Calculated properties

Formula	Symmetry	Case	Functional	Remark	Result	experiment
ordered Na0.25Li0.75H	Pm-3m, #221	-	PBE	-	ΔH_f -0.30 eV atom⁻¹	-
W2Ni3Si	P63/mmc	(10-10) surface, 8.2 Å film	r²SCAN	doubtful: it includes the strain energy of another functional's geometry	surface formation energy 3.15 J/m²	-
α-PbO2-type GeO2 (100)	Pbcn, #60	4.3 Å thick	PBEsol	-	computed min. direct gap 2.048 eV	bulk GeO2 (rutile, P42/mnm): band gap 4.68 eV (10 K, optical absorption)
ordered Zr1.5Hf1.5N4	Imm2, #44	neutral vacancy on the Zr sublattice (6-fold site), 28-atom supercell	BLYP	doubtful	total spin magnetic moment of the cell 1.988 μ_B	-